How well do first-principles methods describe BaCuSi4O10 (P4/ncc)?

### Density
| source | value | notes |
|---|---|---|
| r2SCAN | 3.47 g/cm³ | calculated |
| r2SCAN+U | 3.47 g/cm³ | calculated |
| experiment | 3.57 g/cm³ | effenbergerite, measured specific gravity, natural mineral |
| experiment | 3.52 g/cm³ | effenbergerite, X-ray density |

### Volume
| source | value | notes |
|---|---|---|
| r2SCAN+U | 14.15 Å³/atom | calculated |
| r2SCAN | 14.14 Å³/atom | calculated |
| experiment | 13.96 Å³/atom | diffraction |